DFT results

At the DFT (PBEsol) level, Sn₄LaSr [P2/m] (remark: doubtful) shows a density of states within about 0.2 eV of the Fermi energy of 0.508 states/eV per atom.
At the DFT (PBEsol) level, WMoZr [Imma] shows a density of states within about 0.2 eV of the Fermi energy of 0.494 states/eV per atom.
At the DFT-LDA level, Zn₆NiIrBa₂ [R-3m] shows a density of states within about 0.2 eV of the Fermi energy of 0.358 states/eV per atom.
According to HSE06 hybrid DFT, CsCl-type InRh (+1.5% strain applied along the [111] axis) has a density of states within about 0.2 eV of the Fermi energy of 0.346 states/eV per atom and a mean Fermi speed of 7.684 10⁵ m/s.
According to rSCAN, Pt₄CaSrSb₄ [P4mm] has a density of states within about 0.2 eV of the Fermi energy of 0.482 states/eV per atom.
According to HSE12, MnRhCoSi [F-43m] (-1% biaxial strain in the (001) plane) has a density of states within about 0.2 eV of the Fermi energy of 0.211 states/eV per atom, a spin polarisation of the electronic states near the Fermi level of 50.73 % and a maximum site-projected spin moment of 3.848 μ_B.
At the r2SCAN meta-GGA level, Sc2MnNi2 [Immm] (remark: not the ground state) shows a density of states within about 0.2 eV of the Fermi energy of 0.683 states/eV per atom, a spin polarisation of the electronic states near the Fermi level of 2.30 % and a maximum site-projected spin moment of 3.780 μ_B.
At the DFT (PBEsol) level, NbZrCN [Pmma] ((001) plane strained biaxially by +1%) shows a density of states within about 0.2 eV of the Fermi energy of 0.253 states/eV per atom, a strain energy of 4.360 meV per atom and an average in-plane stress (tensile positive) of 6.144 GPa.
At the DFT (PBEsol) level, Rh₂YP₂ [P4/nmm] (-1% strain applied along the [001] axis) shows a density of states within about 0.2 eV of the Fermi energy of 0.502 states/eV per atom, a strain energy of 0.933 meV per atom and a uniaxial normal stress (compression negative) of -1.734 GPa.
At the DFT (PBEsol) level, Ga₂AlPd₃Gd₃ [Amm2] shows a density of states within about 0.2 eV of the Fermi energy of 0.751 states/eV per atom, a spin polarisation of the electronic states near the Fermi level of -4.66 % and a maximum site-projected spin moment of 6.818 μ_B.
According to BEEF-vdW, SnCoCu₂ [F-43m] has a density of states within about 0.2 eV of the Fermi energy of 0.727 states/eV per atom and a mean Fermi speed of 4.513 10⁵ m/s.
At the WC level, a sheet of NbS2 shows a density of states within about 0.2 eV of the Fermi energy of 0.624 states/eV per atom.
According to OFR2, Co₂YSi₂ [I4/mmm] (P = 5 GPa) has a density of states within about 0.2 eV of the Fermi energy of 0.500 states/eV per atom.
According to mBEEF, LuZn2 [P6/mmm] has a density of states within about 0.2 eV of the Fermi energy of 0.531 states/eV per atom and a mean Fermi speed of 6.546 10⁵ m/s.
At the DFT (PBEsol) level, Au₃V [Pm-3m] shows a density of states within about 0.2 eV of the Fermi energy of 0.899 states/eV per atom, a mean Fermi speed of 2.882 10⁵ m/s, a spin polarisation of the electronic states near the Fermi level of 41.66 %, a C11 of 175.8 GPa, a C12 of 155.4 GPa and a C44 of 42.50 GPa.
According to HSE06 hybrid DFT, MoInN₂ [Pmm2] has a density of states within about 0.2 eV of the Fermi energy of 0.305 states/eV per atom and a mean Fermi speed of 5.953 10⁵ m/s.
According to HSE06 hybrid DFT, LaPd2Ga [P63/mmc] has a density of states within about 0.2 eV of the Fermi energy of 0.375 states/eV per atom.
According to HSE06 hybrid DFT, Pt₃Fe [I4/mmm] has a density of states within about 0.2 eV of the Fermi energy of 0.574 states/eV per atom, a spin polarisation of the electronic states near the Fermi level of -32.03 % and a maximum site-projected spin moment of 3.704 μ_B. Measurements on Pt3Fe (Pm-3m) find an ordered moment of 3.3 μB (for Fe, neutron diffraction).
At the vdW-DF-cx level, PtNbSe₂Te₂ [P-3m1] shows a density of states within about 0.2 eV of the Fermi energy of 0.450 states/eV per atom.
According to DFT-LDA, Sr4SiGe3 [Cm] has a density of states within about 0.2 eV of the Fermi energy of 0.393 states/eV per atom.
According to DFT-LDA, Ni₂Co₃Fe [Amm2] has a density of states within about 0.2 eV of the Fermi energy of 1.226 states/eV per atom, a spin polarisation of the electronic states near the Fermi level of -37.24 % and a maximum site-projected spin moment of 2.163 μ_B.
According to r2SCAN meta-GGA, CuAs₂PtO₆ [R3] has a density of states within about 0.2 eV of the Fermi energy of 0.338 states/eV per atom, a spin polarisation of the electronic states near the Fermi level of -99.00 % and a maximum site-projected spin moment of 0.602 μ_B.
According to HSE06 hybrid DFT, Mn2Fe5Co [P4mm] has a density of states within about 0.2 eV of the Fermi energy of 0.456 states/eV per atom, a spin polarisation of the electronic states near the Fermi level of -64.05 % and a maximum site-projected spin moment of 3.383 μ_B.
At the SG4 level, CoSr₂Ge [R3m] (+1% strain applied along the [0001] axis) shows a density of states within about 0.2 eV of the Fermi energy of 1.030 states/eV per atom, a strain energy of 0.256 meV per atom and a uniaxial normal stress (compression negative) of 0.363 GPa.
At the WC level, Sn₃Cd₅ [P4/mmm] shows a density of states within about 0.2 eV of the Fermi energy of 0.417 states/eV per atom.
At the AM05 level, AuRh₅ [P4/mmm] shows a density of states within about 0.2 eV of the Fermi energy of 1.353 states/eV per atom.
According to WC, hexagonal tungsten monocarbide has a density of states within about 0.2 eV of the Fermi energy of 0.148 states/eV per atom.
At the HSE06 hybrid DFT level, Sn₃Se₄ [C2/m] ((001) plane strained biaxially by -2%) shows a density of states within about 0.2 eV of the Fermi energy of 0.305 states/eV per atom.
According to DFT (PBEsol), MgInSnSb [P4mm] (on the lattice of MgInSnBi) (remark: doubtful) has a density of states within about 0.2 eV of the Fermi energy of 0.413 states/eV per atom.
At the r²SCAN+rVV10 level, Cu₂Ge [P-62m] shows a density of states within about 0.2 eV of the Fermi energy of 0.281 states/eV per atom.
According to r2SCAN meta-GGA, NbTiHfGe [P4mm] has a density of states within about 0.2 eV of the Fermi energy of 0.712 states/eV per atom, a mean Fermi speed of 3.455 10⁵ m/s, a G_H of 48.32 GPa, a Hill Young's modulus E_H of 129.7 GPa, a C11 of 176.8 GPa and a C12 of 133.6 GPa.
At the DFT (PBEsol) level, Sn₄CoMn₃ [P4/mmm] shows a density of states within about 0.2 eV of the Fermi energy of 0.665 states/eV per atom, a spin polarisation of the electronic states near the Fermi level of -20.71 % and a maximum site-projected spin moment of 3.154 μ_B.